Simulation summary

With r2SCAN+rVV10, we obtain for tetragonal LiZr$_{3}$In$_{4}$ in P4/mmm, #123 a formation energy of -0.43 eV per atom.

Calculations on M'-type dysprosium orthotantalate with HSE06 yield a formation energy of -3.40 eV per atom.

With r2SCAN+U, we obtain for tetragonal Mg$_{30}$FeVO$_{32}$ in P4/mmm, #123 a formation energy of -2.96 eV per atom.

With HSE06, we obtain for tetragonal Cd$_{2}$GeS$_{4}$ in I$\bar{4}$2m, #121 a formation energy of -0.62 eV per atom.

With r2SCAN, we obtain for tetragonal barium calcium tungsten oxide in I4/m, #87 a formation energy of -3.07 eV per atom.

With r2SCAN, we obtain for orthorhombic KHo$_{2}$CuSe$_{4}$ in Cmcm, #63 a formation energy of -1.76 eV per atom.

Calculations on triclinic Sr$_{5}$Cr$_{2}$N$_{7}$ in P$\bar{1}$, #2 with r2SCAN yield a formation energy of -1.09 eV per atom.

With optB86b-vdW, we obtain for CdI2-type hafnium(IV) selenide a formation energy of -1.34 eV per atom.

Calculations on hexagonal Ba$_{3}$Nb$_{6}$Si$_{4}$O$_{26}$ in P$\bar{6}$2m, #189 with r2SCAN yield a formation energy of -3.10 eV per atom.

In experiments on BiTeCl (P63mc), the formation enthalpy is -165 kJ/mol (give or take 0.023, at 298 K, from vapour pressures). Calculations on hexagonal bismuth tellurium chloride in P6$_{3}$mc, #186 with HSE06+D3 yield a formation energy of -0.64 eV per atom.

Calculations on orthorhombic CsErZnTe$_{3}$ in Cmcm, #63 with r2SCAN+rVV10 yield a formation energy of -1.30 eV per atom.

With r2SCAN, we obtain for Li2Ag5Ga in Pbam a formation energy of -0.14 eV per atom.